compound, space group, functional, remark, result, measured
CdSiN2, "P-6m2, hexagonal", r2SCAN+D3(BJ), -, density of states within about 0.2 eV of the Fermi level 0.483 states/eV per atom; mean Fermi velocity 3.950 10⁵ m/s, -
LaBi2O4Cl, P4/mmm, HISS, -, calculated band gap 2.6 eV, "LaBi2O4Cl (P21/c): band gap = 2.79 eV (powder, optical absorption edge)"
LaPd5Al4, "P4/mmm, tetragonal", PBEsol, -, formation energy -0.8 eV per atom, -
KSbI4, "C2/m, monoclinic", TASK, doubtful, mean electron effective mass 0.64 electron masses, -